At the PET-OMat-S (machine-learned potential) level, CoRu3AgCd3 [No. 99] shows an elastic constant C44 of 46.74 GPa.
At the DFT (PBEsol) level, LaRu3Si2 [P6/mmm] (+1% biaxial strain in the (10-10) plane) shows a volume of 16.5 Å³/atom. In experiments on unstrained LaRu3Si2 (P63/m), the volume is 16.55 Å³/atom (diffraction).
According to r2SCAN meta-GGA, Li2GaAlO4 [No. 12] (biaxial ε∥ = +1%, (001) plane) has a volume of 8.5 Å³/atom.
According to DFT-LDA, L12 AlNi3 has a density of states within about 0.2 eV of the Fermi level of 1.136 states/eV per atom, a mean Fermi velocity of 2.120 10⁵ m/s and a largest spin moment on one atom of 0.000 μB. Experimentally, it has an ordered moment of 0.075 μB (cubic Cu3Au type (L1_2), for Ni, magnetisation).
At the DFT (PBEsol) level, SnGe2Si3N8 [No. 6] (+3.6% (001) biaxial strain, out-of-plane dimension fixed) (remark: doubtful) shows a hole mass (harmonic mean over directions) of 1.254 m_e and an energy relative to the unstrained cell of 33.92 meV/atom.
According to r2SCAN+D3(BJ), CdI2-type MgI2 (biaxial ε∥ = +0.8%, (0001) plane) has a lowest optical phonon at the zone centre (negative if imaginary) of 66.16 cm⁻¹.
According to DFT (PBE), TbCoGa5 [P4/mmm] (+1.2% biaxial strain in the (100) plane) has a net moment of 0.82 μB/atom.
According to DFT (PBEsol), Au7Ag [No. 47] (+0.75% uniaxial strain parallel to [001]) has a volume of 16.9 Å³/atom.
According to r2SCAN meta-GGA, Pd3Ir [No. 221] has a volume of 14.7 Å³/atom.
According to PET-OMAD-S (machine-learned potential), ZrNbSiGe [No. 25] has a bulk modulus of 131 GPa.
At the DFT (PBEsol) level, SrCaRu2O6 [No. 123] (P = 8 GPa) (remark: doubtful) shows a net moment of 0.33 μB/atom.
According to r2SCAN meta-GGA, ScVH2 [No. 47] has a computed band gap of 0.00 eV.
At the DFT (PBE) level, InGaAlP3 [No. 8] (-3% uniaxial strain parallel to [010]) (remark: doubtful) shows a mean electron mass of 0.12 m_e.
At the DFT (PBE) level, SrPbHfTiO6 [No. 25] (-1.2% uniaxial strain parallel to [100]) shows a hole mass (harmonic mean over directions) of 0.526 m_e.
According to DFT (PBEsol), HfGeO4 [No. 65] (-2.4% (010) biaxial strain, out-of-plane dimension fixed) has an energy relative to the unstrained cell of 29.76 meV/atom and a mean in-plane stress, positive in tension of -18.79 GPa.
At the DFT (PBE) level, Sn2GeSeTe2 [No. 164] (biaxial ε∥ = -1.6%, (0001) plane) (remark: doubtful) shows an energy relative to the unstrained cell of 3.097 meV/atom.